We ran DD-RSH-CAM with spin-orbit coupling on ZnSc3InGa4TiO15 (C2) and found that its calculated Eg is 5.35 eV.
We ran optB86b-vdW on PbBi2O4 (Pcc2) and found that its ΔEf is -1.26 eV/atom.
We ran DFT-r2SCAN on ScSbO3 (Pnma) and found that its volume is 12.8 Å³/atom.
When Zr5C4 (R-3m) is calculated with DFT-r2SCAN (remark: the magnetic order is undecided), the max. atomic moment is 0.06 Bohr magnetons, the saturation magnetic polarisation Js is 0.03 T and the spin polarization ratio at the Fermi energy (absolute value) is 29 %.
We ran DFT-r2SCAN on RbKBa5Nb8O26 (Imm2) and found that its total magnetic moment per atom is 0.00 μ_B/atom.
When Hf2SnO5 (P21/c) is calculated with DFT-HSE06, the calculated Eg is 3.28 eV.
We ran rev-vdW-DF2 on La2Nd4SiTe5 (P-3m1) (remark: 4f levels left out) and found that its calculated Eg is 0.00 eV.
When Na2Pd3Pt3GeSi3 (Cmmm) is calculated with DFT-r2SCAN, the ΔEf is -0.66 eV/atom.
When K on the Ba site in Ba3PtZrSe2S4 (Cc) is calculated with r²SCAN, against HSE06's band edges, the donor energy level below the bottom of the conduction band is 1.94 eV, the acceptor ionization energy is 0.42 eV, the depth of the defect's deepest level from the nearer band edge is 0.42 eV, the photon energy at the acceptor emission maximum is 1.53 eV and the defect capture barrier Eb (classical) is 1.34 eV.
We ran r²SCAN+rVV10 on AgHgCdInSe4 (I-4) and found that its modulus of elasticity in shear is 13 GPa and its Young's modulus E is 36 GPa.
When Ag3ZnO4 (R-3m) is calculated with r²SCAN+rVV10, the ρ_calc is 5.32 g/cm3, the energy relative to the most stable decomposition products is 202 meV/atom and the cohesive energy is 3.18 eV/atom.
We ran DFT-r2SCAN on Nb6In3C4 (P-6m2) and found that its total magnetic moment per atom is 0.00 μ_B/atom.
When Sc4Zr4C7 (I4/mmm) is calculated with DFT-r2SCAN (remark: the magnetic order is undecided), the total magnetic moment per atom is 0.07 μ_B/atom.
When rhombohedral YOF is calculated with DD-RSH-CAM with spin-orbit coupling, the calculated Eg is 8.53 eV. Experimentally, it has a band gap of 7.2 eV (powder).
When Ba4Bi5As2 (P2/m) is calculated with r²SCAN+rVV10, the ΔEf is -0.90 eV/atom.
When Cd2ZnBeTe4 (I-4) is calculated with HSE06+D3, the total magnetic moment per atom is 0.00 μ_B/atom.